Simulation summary

[PBE] Li2AgAlN2 (Pmn21), at 3 GPa: conduction-band effective mass = 0.31 m₀
[PBEsol] AgLi7O4 (Cm): volume = 9.2 Å^3/atom
[PBE] SrFI (P4/nmm): mass density = 4.310 g/cm3, mean nearest-neighbor separation = 2.832 Å, a-axis length = 4.254 Å, I-site bond length averaged over the 13 nearest neighbours = 3.847 Å [experiment: a = 4.253 Å]
[PBE] Na2H4NiSe2O10 (P-1): magnetic moment per atom = 0.11 μ_B/atom